{"compound": "tetragonal TaOF2", "space_group": "P4/mmm", "method": "MACE-MPA-0 (machine-learned potential)", "elastic constant C44 [GPa]": 14.75, "Poisson's ratio (Hill average)": 0.373, "longitudinal speed of sound in a polycrystal [km/s]": 5.202, "transverse speed of sound in a polycrystal [km/s]": 2.341, "elastic Debye temperature [K]": 306.1}
{"compound": "zircon-type ScVO4", "space_group": "I41/amd", "method": "mBJ", "calculated smallest direct gap [eV]": 3.628, "experiment": "optical gap 3.49 eV (77 K, lowest band of the luminescence excitation spectrum)"}
{"compound": "cubic SbS2", "space_group": "Pa-3", "method": "r2SCAN+D4", "remark": "doubtful: it includes the strain energy of another functional's geometry", "formation energy [eV/atom]": -0.1}
{"compound": "V4Re5", "space_group": "I4/mmm", "method": "DFT-PBEsol", "formation energy [eV/atom]": -0.3}